Calculated properties

Formula & Symmetry & System & Functional & Remark & Highest Γ-point phonon frequency [cm⁻¹] & measured \\
\hline
TiW & Cmmm & +2% biaxial strain in the (001) plane, other dimensions held & PET-OMat-S (machine-learned potential) & without LO-TO splitting & 203 & - \\
Sr2RuSnO6 & Fm-3m & - & MACE-MPA-0 (machine-learned potential) & without LO-TO splitting & 766 & - \\
SnSi5Ge6 & C2 & - & r2SCAN & without LO-TO splitting & 409 & - \\
TaVC2 & P4/mmm & - & PBE & without LO-TO splitting & 678 & - \\
wurtzite GaSb & P63mc & -3% biaxial strain in the (10-10) plane & PET-OMAD-S (machine-learned potential) & without LO-TO splitting & 226 & unstrained GaSb (zinc blende, F-43m): highest zone-centre phonon = 225.6 cm⁻¹ (Raman scattering) \\
InAl2As2Sb & Imm2 & on the lattice of GaAl2As2Sb & MACE-MPA-0+D3(BJ) (machine-learned potential) & without LO-TO splitting & 383 & - \\
R8 silicon & - & +0.5% biaxial strain in the (0001) plane & SevenNet-0 (machine-learned potential) & without LO-TO splitting & 331 & unstrained Si (diamond cubic, Fd-3m): highest zone-centre phonon = 520 cm⁻¹ (single crystal, micro-Raman) \\
WS2 (tungsten disulphide) & - & 2D sheet, +0.5% uniaxial strain along a shortest lattice vector & Stillinger-Weber (force field) & without LO-TO splitting & 486 & - \\
ordered AlP0.5As0.5 & R3m & - & PET-OMat-S+D3(BJ) (machine-learned potential) & without LO-TO splitting & 425 & - \\
rutile-type zirconium oxide & - & - & PBEsol & without LO-TO splitting & 769 & ZrO2 (monoclinic, P21/c): highest zone-centre phonon = 753 cm⁻¹ (powder, Raman spectroscopy) \\
LaFeSi & P4/nmm & -1.5% uniaxial strain along [001] & r2SCAN & without LO-TO splitting & 381 & - \\
Ta3SbSe10 & Pmm2 & - & SevenNet-l3i5 (machine-learned potential) & without LO-TO splitting & 259 & - \\
1T-chromium diselenide & - & - & rVV10 & without LO-TO splitting & 245 & - \\
Cu2H2OS & Pm & -1.6% biaxial strain in the (001) plane & PBE & without LO-TO splitting & 3605 & - \\
PbSi3C4 & P3m1 & - & GFN1-xTB (tight binding) & without LO-TO splitting & 868 & - \\
ordered Si0.5Ge0.5 & Pmma & +2.4% uniaxial strain along [001] & PET-MAD-S 1.6 (machine-learned potential) & without LO-TO splitting & 474 & Si0.5Ge0.5 (diamond-type random alloy, Fd-3m): highest zone-centre phonon = 490 cm⁻¹ (film, 300 K, Raman scattering) \\
Cs2CuInCl6 & P-3m1 & - & PET-OMAD-S (machine-learned potential) & without LO-TO splitting & 270 & - \\
zinc-blende ZnS & - & -2.4% biaxial strain in the (001) plane & PBE & without LO-TO splitting & 274 & unstrained ZnS (F-43m): highest zone-centre phonon = 277 cm⁻¹ (Raman scattering at room temperature) \\
β-quartz silicon dioxide & - & - & PBEsol & without LO-TO splitting & 1179 & SiO2 (rutile (stishovite), P42/mnm): highest zone-centre phonon = 967 cm⁻¹ (Raman scattering) \\
NbSe2 & - & sheet, on the lattice of NbS2 & PET-OMAD-S (machine-learned potential) & without LO-TO splitting & 317 & - \\
SnSi5 & P3m1 & +2.4% biaxial strain in the (0001) plane & LDA & without LO-TO splitting & 489 & - \\
RbZn2BO3Br2 & R32 & - & AM05 & without LO-TO splitting & 1267 & - \\
ordered Sc0.5Al0.5N & P4/mmm & +0.8% biaxial strain in the (100) plane & PBEsol & without LO-TO splitting & 612 & - \\
WN & P-6m2 & on the lattice of NbN & CHGNet 0.3.0 (machine-learned potential) & without LO-TO splitting & 284 & - \\
Ca3Ag3P2As & P-6 & - & PET-OMat-S (machine-learned potential) & without LO-TO splitting & 241 & - \\
K2BiSbTe4 & C2/m & - & PBEsol & without LO-TO splitting & 146 & - \\
Al2O3 & R3m & - & r2SCAN & without LO-TO splitting & 876 & Al2O3 (corundum, R-3c): highest zone-centre phonon = 751 cm⁻¹ (ceramic, Raman backscattering) \\
wurtzite indium(III) phosphide & - & - & GFN1-xTB (tight binding) & without LO-TO splitting & 336 & InP (zinc blende, F-43m): highest zone-centre phonon = 305 cm⁻¹ (single crystal, 300 K, Raman scattering) \\
rock-salt vanadium monoxide & Fm-3m & - & RPBE & without LO-TO splitting & 190 & - \\
InN (indium(III) nitride) & F-43m & - & PET-OMat-S (machine-learned potential) & without LO-TO splitting & 434 & InN (F-43m): highest zone-centre phonon = 457 cm⁻¹ (film, Raman scattering) \\
alpha-magnesium metal & - & - & EAM (force field) & without LO-TO splitting & 321 & highest zone-centre phonon = 241 cm⁻¹ (hcp, 290 K, Γ3+ mode, from force-constant fit to measured phonon data) \\
SnGeSiO6 & P2 & - & rigid-ion Morse (force field) & without LO-TO splitting & 1050 & - \\